Simulation summary

At the PET-MAD-S 1.6 (machine-learned potential) level, Sr2SH2 (P-3m1) shows a mean atomic volume of 21.0 A^3/atom.

At the CHGNet 0.3.0+D3(BJ) (machine-learned potential) level, In7GaSe4S4 (P3m1) (at 1 GPa) shows a mean atomic volume of 25.7 A^3/atom.

At the LDA level, RuCuP (F-43m) shows a mean atomic volume of 12.9 A^3/atom.

At the vdW-DF2 level, C (C2/m) (-1% uniaxial strain along [100]) shows a mean atomic volume of 6.3 A^3/atom. When unstrained C (Fd-3m) is measured, the volume is 5.67 Å³/atom (diffraction).

At the AM05 level, NiPtCuAl3 (Pmm2) (at 5 GPa) shows a mean atomic volume of 15.3 A^3/atom.

According to r²SCAN, LaO2 (I41/amd) has a mean atomic volume of 20.7 A^3/atom.

At the r²SCAN level, AlTe (Fm-3m) shows a mean atomic volume of 24.9 A^3/atom.

At the PBEsol level, VWMoMn (F-43m) shows a mean atomic volume of 13.6 A^3/atom.

According to r²SCAN, AlNi4Y2Si3 (P-4m2) (-0.8% biaxial strain in the (001) plane) has a mean atomic volume of 14.9 A^3/atom.

At the PBEsol level, Sc2GeO4 (Fd-3m) (at 12 GPa) shows a mean atomic volume of 12.0 A^3/atom.

According to HSE06, OsCsBr6 (R-3m) (at 4 GPa) has a mean atomic volume of 31.1 A^3/atom.

At the PBEsol level, Cu2Zr8AsP (P4/m) (at 5 GPa) shows a mean atomic volume of 17.9 A^3/atom.